## tetragonal ZrO2
GGA-PBE results
remark: without LO-TO splitting
highest zone-center phonon frequency: 619 cm⁻¹
measured: highest zone-centre phonon 648 cm⁻¹ (tetragonal, powder, Raman spectroscopy)

## AlBN2 [P-4m2, tetragonal]
GGA-PBEsol results
mean electron effective mass: 0.42 electron masses